DFT results

Experiment gives Na5Al3F14 (P4/mnc) a formation enthalpy of -7581.4 kJ/mol (chiolite, single crystal, 298.15 K, solid-electrolyte emf). When chiolite Na5Al3F14 is calculated with r2SCAN+rVV10, the E_f is -3.55 eV/atom.
Experiment gives CaTiO3 (Pnma) a volume of 11.17 Å³/atom (298 K, diffraction). We ran rev-vdW-DF2 on cubic CaTiO3 and found that its mean atomic volume is 11.5 Å³ per atom.
Experimentally, BaB6 (Pm-3m) has a formation enthalpy of -79.6 kcal/mol, or -0.493 eV/atom (298 K). When BaB6 (space group Pm-3m) is calculated with BEEF-vdW, the E_f is -0.45 eV/atom.
As measured, Cs2TeI6 (Fm-3m) has an optical gap of 1.59 eV (approximate, UV-visible diffuse reflectance). When Cs2TeI6 (space group Fm-3m) is calculated with DFT-HSE06, the computed band gap E_g is 2.06 eV.
Experimentally, GaSb (F-43m) has a shear modulus of 34.2 GPa (isotropic average of measured elastic constants), a Young's modulus of 88 GPa (zincblende, isotropic polycrystal average), a Poisson's ratio of 0.248 (isotropic average of measured elastic constants), a C11 of 89.7 GPa (302 K, ultrasonic pulse-echo) and a C12 of 40.3 GPa (at 298 K, from ultrasonic wave velocities). When zinc-blende GaSb (space group F-43m) is calculated with DFT (LDA), the effective isotropic shear modulus μ is 33.4 GPa, the polycrystalline elastic modulus E is 83.4 GPa, the polycrystalline Poisson's ratio ν is 0.250, the elastic stiffness constant C11 is 86.6 GPa, the elastic stiffness constant C12 is 40.1 GPa and the elastic stiffness constant C13 is 40.1 GPa.
In experiments on MgCr2O4 (Fd-3m), the volume is 10.32 Å³/atom (293 K, diffraction). We ran B3LYP on MgCr2O4 (space group Fd-3m) and found that its mean atomic volume is 10.5 Å³ per atom.
When USi3 (Pm-3m) is measured, the volume is 16.44 Å³/atom (diffraction). We ran PBE+D3 on USi3 (space group Pm-3m) and found that its mean atomic volume is 15.7 Å³ per atom.
As measured, BP (F-43m) has a Debye temperature of 985 K. We ran LAK on zinc-blende BP and found that its longitudinal acoustic velocity (v_L) is 11.8 km s⁻¹, its transverse sound velocity is 7.86 km s⁻¹ and its θ_D is 1121 K.
We ran vdW-DF2 on BaV6O11 (space group P63/mmc) and found that its E_f is -2.77 eV/atom.
When brownmillerite Sr2Co2O5 (space group Ima2) is calculated with PBE+D3, the total magnetic moment per atom is 0.13 μ_B/atom.
We ran DFT-PBEsol on BiCu3O2(SeO3)2Cl (space group Pmmn) (remark: in its own antiferromagnetic order) and found that its total magnetic moment per atom is 0.00 μ_B/atom.
Experiment gives TaC (Fm-3m) a = 4.46 Å (fcc). When rock-salt TaC (space group Fm-3m) is calculated with HSEsol, the length of lattice vector a is 4.427 angstrom.
When Li2Pd3B (P4332) is measured, the volume is 12.83 Å³/atom (diffraction). When Li2Pd3B (space group P4332) is calculated with revPBE+D3, the mean atomic volume is 12.3 Å³ per atom.
Measurements on Ga2O3 (C2/m) find a smallest direct gap of 4.9 eV (β, ARPES). We ran LC-ωPBE on β-Ga2O3 (space group C2/m) (on the r2SCAN structure) and found that its computed direct band gap is 9.76 eV.
We ran DFT (LDA) on beta-MnS (space group F-43m) and found that its total magnetic moment per atom is 0.10 μ_B/atom.
When CeWO4Cl (space group Pc) is calculated with PBE0, the site-resolved spin magnetic moment of Ce is 0.95 Bohr magnetons.
In experiments on BaZrO3 (Pm-3m), the electronic permittivity is 4. We ran DFT-r2SCAN on cubic BaZrO3 and found that its high-frequency dielectric constant is 4.48.
When CaCO3 (R-3c) is measured, the C33 is 79.6 GPa (calcite, single crystal), the C44 is 34.2 GPa (calcite, single crystal, 298 K) and the C66 is 43.7 GPa (calcite, single crystal). We ran revPBE+D3 on calcite CaCO3 and found that its elastic stiffness constant C33 is 80.1 GPa, its elastic stiffness constant C44 is 33.6 GPa and its elastic stiffness constant C66 is 45.3 GPa.
When CdSb (Pbca) is measured, the band gap is 0.45 eV (300 K, quoted from Ermanis and Miller). We ran OFR2 on CdSb (space group Pbca) and found that its computed band gap E_g is 0.24 eV.
We ran G0W0 and the Wannier-Mott model, for the lowest exciton, which may be dark or indirect on NaInTe2 (space group I4/mcm) (structure relaxed with r2SCAN+rVV10) (remark: estimated for the indirect exciton, with the direct one at 1.84 eV, and with the binding by the Wannier–Mott model) and found that its computed optical band gap energy is 1.64 eV.
We ran vdW-DF2 on tetrahedrite Cu12Sb4S13 and found that its elastic stiffness constant C33 is 64.4 GPa, its elastic stiffness constant C44 is 17.4 GPa and its elastic stiffness constant C66 is 17.4 GPa.
When MnGeAs2 (space group I-42d) is calculated with PBE+U, the length of lattice vector a is 5.961 angstrom and the c-axis length is 11.276 angstrom.
Experiment gives Mg3Bi2 (P-3m1) a shear modulus of 13.4 GPa (resonant ultrasound spectroscopy) and a Young's modulus of 36 GPa (by resonant ultrasound spectroscopy). When alpha-Mg3Bi2 (space group P-3m1) is calculated with DFT-PBE, the effective isotropic shear modulus μ is 14.3 GPa, the polycrystalline elastic modulus E is 38.0 GPa, the polycrystalline Poisson's ratio ν is 0.326, the elastic stiffness constant C11 is 59.5 GPa, the elastic stiffness constant C12 is 31.6 GPa and the elastic stiffness constant C13 is 19.9 GPa.
We ran r2SCAN, corrected for spin-orbit coupling on CuAlTe2 (space group I-42d) and found that its E_f is -0.41 eV/atom.
Measurements on ThO2 (Fm-3m) find a = 5.59 Å (cubic). When ThO2 (space group Fm-3m) is calculated with DFT-HSE06, the length of lattice vector a is 5.585 angstrom.
Measurements on Li2In2GeS6 (Cc) find a band gap of 3.45 eV (powder). When Li2In2GeS6 (space group Cc) is calculated with RPBE, the computed band gap E_g is 2.19 eV.
Measurements on ThN (Fm-3m) find a formation enthalpy of -93.5 kcal/mol (single crystal, 298 K). When rock-salt ThN (space group Fm-3m) is calculated with PBE0, the E_f is -1.65 eV/atom.
When Ca3Al2Si3O12 (Ia-3d) is measured, the volume is 10.40 Å³/atom (273 K, diffraction). We ran PBE0 on Ca3Al2Si3O12 (space group Ia-3d) and found that its mean atomic volume is 10.4 Å³ per atom.
Experiment gives VAu2 (Cmcm) a volume of 15.93 Å³/atom (diffraction). We ran r2SCAN0 on VAu2 (space group Cmcm) and found that its mean atomic volume is 17.1 Å³ per atom.
When SrMoO4 (I41/a) is measured, the formation enthalpy is -1561.1 kJ/mol (298 K). When scheelite-type SrMoO4 (space group I41/a) is calculated with DFT-r2SCAN, the E_f is -2.77 eV/atom.
We ran DFT-r2SCAN on Ga2SnGeS6 (space group Fdd2) and found that its cohesive energy (E_c) is 3.62 eV/atom.
Measurements on NaF (Fm-3m) find a static permittivity of 5.1 (NaCl structure, single crystal, 298 K). We ran DFT-PBE on rock-salt NaF (space group Fm-3m) and found that its static dielectric constant is 5.6.